Simulation summary

crystal & symmetry & case & functional & remark & result & experiment \\
\hline
WNbSiGe & Pmm2 & - & DFT (PBE) & doubtful: it includes the strain energy of another functional's geometry & formation energy -0.10 eV atom⁻¹ & - \\
NaTlZn2F6 & Pmm2 & under 7.5 GPa & SCAN & - & computed direct gap Eg,dir 4.673 eV & - \\
GaSb (gallium(III) antimonide) & - & freestanding sheet & DFT (LDA) & doubtful & DOS within ~0.2 eV of EF 0.125 states/eV per atom & - \\
monoclinic zirconium(IV) oxide & - & biaxially strained by +1.5% in the (001) plane & SevenNet-l3i5 (machine-learned potential) & - & volume per atom 12.4 A^3/atom & unstrained ZrO2 (P21/c): volume = 11.88 Å³/atom (diffraction) \\
zincblende gallium monoarsenide & - & - & PBEsol+D3 & - & computed direct gap Eg,dir 0.500 eV & band gap = 1.4 eV (300 K) \\
HfVS4 & P-4m2 & - & TPSS & - & computed Eg 0.00 eV & - \\
TiWO4 & I-4m2 & biaxially strained by -2.25% in the (001) plane & DFT (PBEsol) & - & DOS within ~0.2 eV of EF 0.253 states/eV per atom; E_strained − E_unstrained 28.29 meV/atom; mean in-plane stress (negative in compression) -19.45 GPa & - \\
FeLi3 & Pm-3m & - & optB88-vdW & doubtful: it includes the strain energy of another functional's geometry & formation energy 0.42 eV atom⁻¹ & - \\